Calculated properties

Formula; Symmetry; Case; Method; Result; measured
Ba3AlO4F; I4/mcm; (100) surface; DFT-r2SCAN; surface energy 0.76 J/m2; -
rutile-type ruthenium oxide(110) surface; -; -; DFT-r2SCAN; surface energy 1.25 J/m2; -
MoRe3O8; P2, no. 3; -; DFT-PBEsol; net moment 0.00 μB/atom; -
Sr5Rh2Pd2Ge4H5F; I-4m2, no. 119; -; DFT-PBEsol; bulk modulus 59 GPa; -
CdI2-type nickel(IV) oxide; -; -; DFT-r2SCAN; energy of formation -0.88 eV/atom; -
Ca2Mg(CO3)3; P212121; -; DFT-r2SCAN; energy of formation -2.33 eV/atom; -
Ca4Mn3O3(BO3)3(CO3); P6_3, no. 173; -; r2SCAN+U; volume 11.1 Å³/atom; volume = 11.01 Å³/atom (diffraction)
Cs6K4Pd3Pt2C10; Cm; -; DFT-r2SCAN; volume 27.3 Å³/atom; -